r2SCAN+U run on YCoMnF7 (Pna21) finished: largest atomic moment = 4.25 μB, magnetisation = 0.00 T, lead of parallel spins over the best other order = -11 meV per magnetic atom
r2SCAN run on Cu₃Ir₁₈Ta₁₉ (P4/mmm) finished: volume = 15.6 Å³ per atom
optB86b-vdW run on 1T-TiTe₂ (P3̄m1) finished: volume = 26.5 Å³ per atom [observed: volume = 26.76 Å³/atom (diffraction)]
r2SCAN+rVV10 run on NiAs-type NiTe (P6₃/mmc) finished: density = 8.52 g/cm³, cohesive energy = 3.84 eV/atom, states at Fermi level = 0.623 per eV per atom [observed: density = 8.47 g/cm³ (imgreite, calculated from X-ray cell), cohesive energy = 660 kJ/mol (heats of formation)]
r2SCAN+U run on CrFeCuO₃ (P1̄) finished: largest atomic moment = 3.31 μB, magnetisation = 0.00 T, lead of parallel spins over the best other order = -39 meV per magnetic atom
r2SCAN+rVV10 run on BiSiTe₃ (R3̄) finished: bulk modulus = 23 GPa
HSE06 run on SrB₂O₅H₂ (P2₁) finished: computed least direct gap = 7.62 eV
r2SCAN run on Zn₃Pd₄Co (I4/mmm) finished: computed band gap = 0.00 eV
r2SCAN run on BaHfAg4 (Pmma) finished: volume = 24.4 Å³ per atom
the RPA on formation and cohesion (on r2SCAN's orbitals) run on Ni6ZnSn (P-6m2) (remark: from white Sn) finished: formation energy by the RPA = -0.16 eV per atom
r2SCAN run on Co₆Ta₆Si (P6₃/mmc) finished: density = 13.96 g/cm³, energy above competing phases = 43 meV/atom, cohesive energy = 6.49 eV/atom, states at Fermi level = 0.76 per eV per atom
r2SCAN run on low-temperature phase BiMn (P6₃/mmc) finished: volume = 24.3 Å³ per atom [observed: volume = 24.50 Å³/atom (diffraction)]
r2SCAN+rVV10 run on Sc₂SiTe₅ (P1̄), no spin finished: computed band gap = 0.37 eV
r2SCAN run on MoNb₇Ti₂Te₁₆ (P6̄m2) finished: density = 7.07 g/cm³, energy above competing phases = 14 meV/atom, cohesive energy = 4.29 eV/atom, states at Fermi level = 0.27 per eV per atom
DD-r2SCANH with spin-orbit coupling run on SiAs9 (C2/m) finished: excess of the least direct gap over the band gap by DD-r2SCANH = 0.05 eV
r2SCAN+rVV10 run on Al₁₀Cd₃Cu₂Fe₉Mg₄ (Pmmm) finished: computed band gap = 0.00 eV
r2SCAN run on OsRe₃N (P6₃mc) finished: energy of formation = -0.09 eV per atom
r2SCAN run on Mn₄N₃ (P4/nmm) finished: density = 6.11 g/cm³, energy above competing phases = 9 meV/atom, cohesive energy = 4.47 eV/atom, states at Fermi level = 0.28 per eV per atom
r2SCAN run on ScGa3O3 (C2/m) finished: energy of formation = -2.09 eV per atom
r2SCAN+rVV10 run on NbK₂Se₃ (P6₃/mcm) finished: volume = 27.1 Å³ per atom
r2SCAN run on BeYO₂F (Pnma), (001) face (remark: perhaps lowered by a distortion) finished: surface energy = 0.21 J/m²
HSEsol run on AuBaP (P6₃/mmc) finished: density = 8.16 g/cm³, energy above competing phases = -91 meV/atom
PBEsol run on CuV (P2₁/m) finished: computed band gap = 0.00 eV
r2SCAN run on YCu2Si (Cmcm) finished: energy of formation = -0.49 eV per atom
r2SCAN+U run on MoCrF₆ (R3̄), (101̄4) face finished: surface energy = 1.28 J/m²
r2SCAN run on Pt₆VTa (P4/mmm), (112) face finished: work function = 5.14 eV
r2SCAN+rVV10 run on PrB₂O₄Cl (P1̄) (remark: 4f moments left out) finished: net moment = 0.00 μB per atom
r2SCAN+rVV10 run on RuO₃ (Cmcm) finished: density = 5.40 g/cm³, energy above competing phases = 217 meV/atom, cohesive energy = 4.54 eV/atom, states at Fermi level = 0.38 per eV per atom
PBEsol run on Be₂As₂O₇ (P1̄), (010) face finished: ionization potential = 8.33 eV
r2SCAN+rVV10 run on Mn₃ZnTe₄ (I4̄2m) finished: computed band gap = 1.72 eV
r2SCAN run on Cu₂RhSc (P4mm) finished: volume = 14.3 Å³ per atom
r2SCAN run on AlMn₄Ti₃ (P4/mmm) finished: net moment = 0.78 μB per atom